{"compound": "CaAl2Si2O7(OH)2·H2O", "space_group": "Cmcm", "expt.": "a = 5.854, b = 8.797, c = 13.139 Å (diffraction, on the paper's own axes)", "method": "r²SCAN+D4", "lattice parameter along the a axis [Å]": 5.803, "unit-cell parameter b [Å]": 8.796, "unit-cell parameter c [Å]": 13.107}
{"compound": "cubic cesium hexabromostannate", "expt.": "a = 10.79 Å (J1_1 (K2PtCl6 type), diffraction)", "method": "BEEF-vdW", "lattice parameter along the a axis [Å]": 11.361}
{"compound": "BaTiSi3O9", "space_group": "P-6c2", "expt.": "a = 6.643, c = 9.757 Å (benitoite)", "method": "vdW-DF-cx", "lattice parameter along the a axis [Å]": 6.647, "unit-cell parameter c [Å]": 9.828}
{"compound": "cubic CeIr2", "space_group": "Fd-3m", "expt.": "a = 7.571 Å (C15 Cu2Mg type)", "method": "vdW-DF-cx", "lattice parameter along the a axis [Å]": 7.544}
{"compound": "matlockite-type bismuth oxide bromide", "expt.": "a = 3.926, c = 8.103 Å (PbFCl type, 298 K)", "method": "PBE", "lattice parameter along the a axis [Å]": 3.950, "unit-cell parameter c [Å]": 9.454}
{"compound": "cotunnite-type strontium hydride", "expt.": "a = 6.361, b = 3.857, c = 7.303 Å (293 K, diffraction, on the paper's own axes)", "method": "PBE", "lattice parameter along the a axis [Å]": 6.365, "unit-cell parameter b [Å]": 3.861, "unit-cell parameter c [Å]": 7.297}
{"compound": "orthorhombic LaPt", "space_group": "Cmcm", "expt.": "a = 3.974, b = 11.037, c = 4.558 Å (on the paper's own axes)", "method": "MS2", "lattice parameter along the a axis [Å]": 3.957, "unit-cell parameter b [Å]": 10.982, "unit-cell parameter c [Å]": 4.517}
{"compound": "monoclinic Bi3ClO4", "space_group": "C2/c", "method": "rev-vdW-DF2", "lattice parameter along the a axis [Å]": 19.323, "unit-cell parameter b [Å]": 5.703, "unit-cell parameter c [Å]": 5.713, "∠(a, c) [°]": 106.96}